Simulation summary

GaAl5P3As3 in P3m1, +1% biaxial strain in the (0001) plane | r²SCAN | volume 22.0 Å³/atom
tetragonal intermetallic TiTaNbCo₉ in P4mm, No. 99 | GGA-PBE | unit-cell parameter a 3.615 Å | c 10.82 Å | volumetric mass density 10.01 g/cm³ | mean NN distance 2.541 Å | smallest first-neighbour distance of tantalum 2.556 Å | maximum distance from Ta to its first-shell neighbors 2.577 Å
Sb₂S₃, 2D form | HSE06@PBE | IP 6.12 eV
monoclinic Zr₅Te₂Se₂ in C2/m, No. 12, -1% biaxial strain in the (100) plane | DFT-LDA | unit-cell parameter a 14.73 Å | b lattice parameter 3.656 Å | c 9.991 Å | volumetric mass density 7.287 g/cm³ | mean NN distance 2.764 Å | smallest first-neighbour distance of selenium 2.702 Å
1T-HfS₂, +1.12% shear strain between [1-100] and [0001] | PBE+D3(BJ) | calculated lowest direct band-gap energy E_dir 1.780 eV
orthorhombic Ta₂S₅ (tantalum sulfide) in Pbam, No. 55 | r²SCAN | calculated lowest direct band-gap energy E_dir 0.831 eV
chalcopyrite CuInSe₂ in I4̄2d, No. 122, +0.75% biaxial strain in the (001) plane | GGA-PBEsol | unit-cell parameter a 5.810 Å | c 11.49 Å | volumetric mass density 5.758 g/cm³ | mean NN distance 2.456 Å | smallest first-neighbour distance of selenium 2.400 Å | maximum distance from Se to its first-shell neighbors 2.623 Å; vs measured: unstrained CuInSe2 (chalcopyrite, I-42d): a = 5.783, c = 11.618 Å (300 K, X-ray diffraction), density = 5.74 g/cm³
cubic Ag₃AuCl₄ (silver gold chloride) in P4̄3m, No. 215 | optB88-vdW | electron effective mass 0.25 m_e
tetragonal TlKPb₂I₆ (thallium potassium lead iodide) in P4/mmm, No. 123 | HSE | calculated lowest direct band-gap energy E_dir 1.951 eV
rhombohedral In₄AlSb₅ (indium aluminum antimonide) in R3m, No. 160 | PET-MAD-S 1.6+D3(BJ) (machine-learned potential) | enthalpy of formation -0.20 eV per atom
hexagonal CoSe (cobalt selenide) in P6₃/mmc, No. 194, -1.2% uniaxial strain along [0001] | GGA-PBEsol | volume 13.9 Å³/atom; vs measured: unstrained CoSe (P63/mmc): volume = 15.12 Å³/atom (diffraction)
cubic HfSb (hafnium antimonide) in Pm3̄m, No. 221, on the lattice of HfPb | GGA-PBEsol (remark: without LO-TO splitting) | top zone-centre optical mode 116 cm-1
orthorhombic WO₃ (tungsten oxide) in Pbca, No. 61, -1% uniaxial strain along [001] | GGA-PBE (remark: doubtful) | harmonic average of the effective mass of holes over crystal directions 1.744 m_e
ZnSnO2 in Pm | rev-vdW-DF2 | volumetric mass density 5.880 g/cm³ | mean NN distance 2.025 Å | unit-cell parameter a 3.530 Å | b lattice parameter 3.417 Å | c 5.213 Å | conventional unit cell angle β 103.9 degrees
orthorhombic Sn₂CSi₅ in Cmm2, No. 35 | MACE-MPA-0 (machine-learned potential) | θD from elastic constants 301.5 K
tetragonal La₂BiF₂Cl in P4mm, No. 99 | r²SCAN | volume 22.8 Å³/atom
CdMgGa4O8 in F-43m, -2% biaxial strain in the (001) plane | GFN1-xTB (tight binding) | strain energy 2.562 meV atom⁻¹ | mean in-plane stress σ∥ (positive = tensile) -1.785 GPa
hcp Ag in P63/mmc, -1.2% biaxial strain in the (0001) plane | PET-OMAD-S (machine-learned potential) | volume 16.4 Å³/atom; vs measured: unstrained Ag (P63/mmc): volume = 17.81 Å³/atom (diffraction)
trigonal SnSSe in P3̄m1, No. 164, -0.8% biaxial strain in the (0001) plane | PBE0@PBE | calculated lowest direct band-gap energy E_dir 2.539 eV
Ta2WMo2 in Fmmm | GGA-PBEsol | volume 16.3 Å³/atom
InSn in P63/mmc, -1% biaxial strain in the (11-20) plane | MACE-MPA-0 (machine-learned potential) | strain energy 0.366 meV atom⁻¹ | mean in-plane stress σ∥ (positive = tensile) -0.210 GPa
InBP2 in P-4m2, +2% biaxial strain in the (001) plane | SevenNet-0 (machine-learned potential) (remark: without LO-TO splitting) | top zone-centre optical mode 593 cm-1
B2 CoGa | GGA-PBEsol | single-crystal elastic constant C44 123.3 GPa | VRH Poisson's ratio 0.334 | speed of sound (longitudinal, polycrystalline) 5.695 km/s | polycrystalline shear wave velocity 2.841 km/s | θD from elastic constants 421.0 K
monoclinic Ag₂TaNbO₆ (silver tantalum niobium oxide) in C2, No. 5 | GGA-PBE | volumetric mass density 5.818 g/cm³ | mean NN distance 2.003 Å | unit-cell parameter a 5.539 Å | b lattice parameter 9.393 Å | c 6.718 Å | conventional unit cell angle β 107.0 degrees
monoclinic intermetallic FeNi₄ in C2/m, No. 12, -0.8% uniaxial strain along [100] | EAM (force field) | strain energy 0.614 meV atom⁻¹ | longitudinal stress in uniaxial tension (+) or compression (−) -2.399 GPa
cubic Ru₃Si (ruthenium silicide) in Fm3̄m, No. 225, on the lattice of Fe3Si | GGA-PBE | calculated band gap Eg 0.00 eV
hexagonal TaNbC₂ (tantalum niobium carbide) in P6̄, No. 174, at 2.5 GPa | r²SCAN | calculated band gap Eg 0.00 eV
tetragonal AgAlTe₂ (silver aluminum telluride) in P4/mmm, No. 123, at 1 GPa | GGA-PBE | unit-cell parameter a 4.128 Å | c 5.778 Å | volumetric mass density 6.577 g/cm³ | mean NN distance 2.889 Å | Al-site bond length averaged over the 6 nearest neighbours 2.909 Å
CNH₆F, 2D form | HSEsol | calculated lowest direct band-gap energy E_dir 6.894 eV
Mg3Zn3S5Se in P3m1 | r²SCAN | unit-cell parameter a 3.937 Å | c 19.36 Å | volumetric mass density 3.249 g/cm³ | mean NN distance 2.379 Å
rhombohedral KVS₂ (potassium vanadium sulfide) in R3m, No. 160, on the lattice of KVSe2 | GGA-PBEsol | mean NN distance 2.694 Å | S-site bond length averaged over the 3 nearest neighbours 2.517 Å
tetragonal KMgScN₂ (potassium magnesium scandium nitride) in P4̄m2, No. 115, +1.6% uniaxial strain along [001] | AM05 | strain energy 1.098 meV atom⁻¹ | longitudinal stress in uniaxial tension (+) or compression (−) 1.107 GPa